Computed values

| Formula | Space group | Case | Method | Remark | Theoretical band gap [eV] | expt. |
|---|---|---|---|---|---|---|
| intermetallic CoCuAl<sub>2</sub> | Cmme | +3% biaxial strain in the (001) plane, other dimensions held | PBEsol | - | 0.00 | - |
| GeSi<sub>2</sub> | Cm | +2% uniaxial strain along [100] | PBE | - | 0.42 | - |
| ordered Ga<sub>0.4</sub>Al<sub>0.6</sub>As | R3m | - | HSE06 | - | 1.98 | - |
| gallium yttrium nitride GaYN<sub>2</sub> | Pmc2<sub>1</sub> | - | SCAN | - | 1.47 | - |
| strontium lead zirconium oxide SrPbZr<sub>2</sub>O<sub>6</sub> | Pmm2 | - | HSE06@PBE | - | 4.76 | - |
| lead hafnium tin oxide Pb<sub>2</sub>HfSnO<sub>6</sub> | P4/mmm | - | WC | - | 2.22 | - |
| ordered InP<sub>0.25</sub>As<sub>0.75</sub> | Pm | - | PBE+D3(BJ) | - | 0.00 | - |
| ordered Sn<sub>0.5</sub>Ge<sub>2.5</sub>N<sub>4</sub> | Pm | +2.4% biaxial strain in the (001) plane | PBE0@PBE | - | 3.43 | - |
| lead zirconium titanium oxide Pb<sub>2</sub>ZrTiO<sub>6</sub> | P4/mmm | - | AM05 | - | 1.61 | - |
| FeCo2Pt | P2/m | - | revPBE | - | 0.00 | - |
| SbTaO4 | Cmmm | - | HSE06@PBE | - | 2.07 | SbTaO4 (phase not stated): band gap = 3.7 eV (powder) |
| 4H-Ge | P63/mmc | -2.4% biaxial strain in the (0001) plane | RPBE | - | 0.00 | - |
| ordered Sn<sub>0.5</sub>Ge<sub>0.5</sub>Se | Pmc2<sub>1</sub> | +1.5% biaxial strain in the (001) plane, other dimensions held | GW (G₀W₀@PBEsol) | - | 0.97 | - |
| chalcopyrite MgSiN<sub>2</sub> | - | +1.6% uniaxial strain along [001] | r2SCAN | - | 4.01 | unstrained MgSiN2 (wurtzite-type superstructure, orthorhombic, Pna21): band gap = 5.6 eV (powder, X-ray absorption and emission spectroscopy) |
| cubic TiCaO<sub>3</sub> | Pm-3m | - | GW (G₀W₀@LDA) | - | 3.38 | TiCaO3 (Pnma): band gap = 3.4 eV |
| NiPdGeSi | Pm | - | PBE | - | 0.00 | - |
| ordered Ge<sub>0.5</sub>Sn<sub>2.5</sub>N<sub>4</sub> | R-3m | - | PBE0@PBE | - | 2.02 | - |
| cadmium tin oxide CdSnO<sub>3</sub> | R32 | on the lattice of ZnSnO3 | PBEsol | - | 0.92 | unstrained CdSnO3 (Pnma): band gap = 3.0 eV (powder) |
| CdMg<sub>2</sub>PAs | P3m1 | - | PBE0@PBE | - | 1.68 | - |
| chalcopyrite InCuSe<sub>2</sub> | - | - | HSEsol | - | 0.67 | band gap = 1.02 eV (chalcopyrite, approximate) |
| hafnium nickel silicide Hf<sub>3</sub>NiSi<sub>4</sub> | Pm | at 7.5 GPa | r2SCAN | - | 0.00 | - |
| FeSi-type RuSi | - | - | LDA | - | 0.23 | band gap = 0.31 eV (activated resistivity) |
| intermetallic MnPtAgPb | P4/nmm | - | PBEsol | - | 0.00 | - |
| BaHCl | P6<sub>3</sub>/mmc | - | PW91 | - | 3.10 | - |
| tantalum tin platinum sulfide TaSnPtS<sub>6</sub> | P3m1 | at 1 GPa | rev-vdW-DF2 | - | 0.00 | - |
| ZrP2S6 | Fdd2 | +2.4% biaxial strain in the (100) plane | PBE | - | 1.96 | - |
| Ca2TiSnO6 | P4/mmm | - | LDA | - | 1.79 | - |
| Sb<sub>2</sub>AlP<sub>2</sub>As | Cm | on the lattice of Sb2GaP2As | LDA | doubtful: the gap is so narrow that the bands may be crossed or inverted | 0.12 | - |
| ordered Ge<sub>0.75</sub>Si<sub>0.25</sub>O<sub>2</sub> | Cmmm | +2% biaxial strain in the (001) plane | LDA | - | 2.00 | - |
| MoW<sub>3</sub>Se<sub>5</sub>Te<sub>3</sub> | P3m1 | - | HSE06 | - | 0.93 | - |
| Na2TaNbO6 | R-3 | -2% uniaxial strain along [0001] | HSE06@PBE | - | 4.10 | - |
| ordered AlP<sub>0.5</sub>As<sub>0.5</sub> | P-4m2 | +2% uniaxial strain along [110] | HSE06@PBE | - | 2.06 | - |